r2SCAN gives Li₉NS₃ in Pm-3m, cubic a cell volume per atom of 13 Å³ per atom.

OFR2 gives MgLi₅ in P-62m, hexagonal a cell volume per atom of 20 Å³ per atom.

HSE06 gives Mn₂CuPdNi₂ in P4/mmm, tetragonal (at a pressure of 4 GPa) a cell volume per atom of 13 Å³ per atom.

PET-OMat-S (machine-learned potential) predicts that Rh₅Ni in P4/mmm, tetragonal has a cell volume per atom of 14 Å³ per atom.

HSE06 gives AgNaIn₂Te₄ in I-42m, tetragonal a cell volume per atom of 36 Å³ per atom.

PBEsol gives Sn₂GeSeTe₂ in P3m1, trigonal (under biaxial strain of -2% in the (0001) plane) a cell volume per atom of 27 Å³ per atom.

PBEsol predicts that Ga₂AlB₂As₅ in Cm, monoclinic has a cell volume per atom of 19 Å³ per atom.

PET-OMat-S+D3(BJ) (machine-learned potential) gives sulfur dioxide in P4₂/mbc, tetragonal a cell volume per atom of 14 Å³ per atom. Experimentally, SO2 (Aea2) has a volume of 18.45 Å³/atom (143 K, diffraction).

PET-MAD-S 1.6 (machine-learned potential) gives GaAl₆N₄As₃ in R3m, rhombohedral a cell volume per atom of 15 Å³ per atom.

PBEsol gives MnFeCo20Pt2 in Amm2 a cell volume per atom of 11 Å³ per atom.

PBEsol predicts that MgTe in Fm-3m has a cell volume per atom of 26 Å³ per atom. In experiments on MgTe (P63mc), the volume is 33.00 Å³/atom (diffraction).

rev-vdW-DF2 gives MoCl₆ in P-31m, trigonal a cell volume per atom of 24 Å³ per atom.